{"compound": "MnNaO₂", "space_group": "P4/mmm", "method": "r2SCAN+U", "maximum atomic magnetic moment μ_max [Bohr magnetons]": 3.07, "saturation magnetisation μ_0M_s [T]": 0.00, "energetic preference for ferromagnetism over the lowest-lying alternative ordering [meV per magnetic atom]": -211, "measured": "MnNaO2 (C2/m): ordered moment 2.92 μB (for Mn, neutron powder diffraction)"}
{"compound": "F₆FeHf", "space_group": "P1̄", "method": "r2SCAN+U", "maximum atomic magnetic moment μ_max [Bohr magnetons]": 3.49, "saturation magnetisation μ_0M_s [T]": 0.00, "energetic preference for ferromagnetism over the lowest-lying alternative ordering [meV per magnetic atom]": -1}
{"compound": "BaPdSn3", "space_group": "I4mm", "method": "PBE", "mean atomic volume [A^3/atom]": 27.9}
{"compound": "KPt2S3", "space_group": "R-3m", "method": "the RPA on the volume (on PBEsol's orbitals)", "volume in the random-phase approximation [A^3/atom]": 22.77, "measured": "volume 22.63 Å³/atom (diffraction)"}
{"compound": "V4C2N", "space_group": "C2/c", "method": "r2SCAN", "E_f [eV atom⁻¹]": -0.81}
{"compound": "CdO₂Rb₂", "space_group": "Pbcn", "method": "r2SCAN", "magnetization M [μ_B/atom]": 0.00}
{"compound": "Ba2OsH6", "space_group": "Fm-3m", "method": "G0W0 with the Bethe-Salpeter equation (from r2SCAN)", "lowest direct exciton energy (G0W0+BSE) [eV]": 2.80, "calculated binding energy of the exciton associated with the optical gap [eV]": 0.96}
{"compound": "Cs₂LiP", "space_group": "Cmcm", "method": "r2SCAN", "mean atomic volume [A^3/atom]": 35.4}
{"compound": "Co₅Fe₄Ti", "space_group": "P4/m", "method": "r2SCAN", "magnetization M [μ_B/atom]": 2.02}
{"compound": "MnTaTe₄", "space_group": "P3̄m1", "method": "r2SCAN+rVV10", "E_f [eV atom⁻¹]": -0.38}
{"compound": "CHf₂MgN₂", "space_group": "P3̄m1", "method": "HSE06", "mean atomic volume [A^3/atom]": 11.7}
{"compound": "F₄Hf", "space_group": "P4/nbm", "method": "r2SCAN+rVV10", "mass density [g cm⁻³]": 7.06, "cohesive energy per atom [eV atom⁻¹]": 6.07, "measured": "F4Hf (C2/c): cohesive energy 5.97 eV per atom (heats of formation); F4Hf (monoclinic, C2/c): density 7.13 g/cm³"}
{"compound": "I₃SrTl", "space_group": "Pnma", "method": "an optimally tuned hybrid (PBE-based)", "tuned amount of Fock exchange in the short range [%]": 43.8, "spread of the Wannier function used for tuning [Å²]": 3.35}
{"compound": "BiLi₅S₄", "space_group": "R3̄m", "method": "r2SCAN+D4", "magnetization M [μ_B/atom]": 0.00}
{"compound": "Yb2O2Se", "space_group": "P-3m1", "method": "r2SCAN", "mass density [g cm⁻³]": 9.13, "E_hull (compound itself excluded from the hull) [meV per atom]": -24, "cohesive energy per atom [eV atom⁻¹]": 5.44, "total density of states (TDOS) at E_F [per eV per atom]": 0.94}
{"compound": "Ge₂P₂Zn", "space_group": "P1", "method": "r2SCAN", "calculated bandgap energy [eV]": 1.06}
{"compound": "Be₂N₃P", "space_group": "Cmc2₁", "method": "r2SCAN", "calculated bandgap energy [eV]": 4.27}
{"compound": "BiIrS", "space_group": "P2₁3", "method": "r2SCAN+rVV10", "shear modulus [GPa]": 84, "Young's modulus of elasticity [GPa]": 211}
{"compound": "CN₂Nd₂O₂", "space_group": "P3̄m1", "method": "r2SCAN+rVV10", "shear modulus [GPa]": 16, "Young's modulus of elasticity [GPa]": 47}
{"compound": "SSn", "space_group": "Cmmm", "method": "PBE", "E_f [eV atom⁻¹]": -0.15, "measured": "SSn (Pnma): formation enthalpy -100 kJ/mol (298 K)"}
{"compound": "AuEu₂HPd₅", "space_group": "Pmmm", "method": "r2SCAN", "magnetization M [μ_B/atom]": 1.49}
{"compound": "ClCs₅S₂", "space_group": "Pna2₁", "method": "r2SCAN+rVV10", "mean atomic volume [A^3/atom]": 39.6}
{"compound": "PdTl", "space_group": "Pmmm", "system": "spin polarisation off", "method": "r2SCAN", "E_f [eV atom⁻¹]": 0.05}
{"compound": "F₅OSn₂", "space_group": "C2/m", "method": "HSE06", "calculated bandgap energy [eV]": 3.27}